compound & symmetry & case & functional & result & experiment \\
\hline
WC-type NbN & - & uniaxial [0001] strain of +2% & PBEsol & atomic volume 10.7 Å³/atom & unstrained NbN (P-6m2): volume 10.44 Å³/atom (diffraction) \\
ordered Mg$_{0.25}$Cd$_{0.5}$Hg$_{0.25}$Te & Pm & - & PET-OMat-S (machine-learned potential) & frequency of the lowest Γ-point optical mode (negative values denote imaginary frequencies) 20.81 cm-1 & - \\
Na$_3$OCl & Pm$\bar{3}$m & +2% (111) biaxial strain & HSE06@PBE & calculated energy gap 3.54 eV & - \\
InAlTe$_3$ & P6$_3$/mmc & - & PBE & density 5.387 g/cm^3; average nearest-neighbor distance 2.816 Å; unit-cell edge length a 4.601 Å; c-axis length 17.64 Å; mean first-shell distance ⟨R⟩ for the Te site 2.924 Å & - \\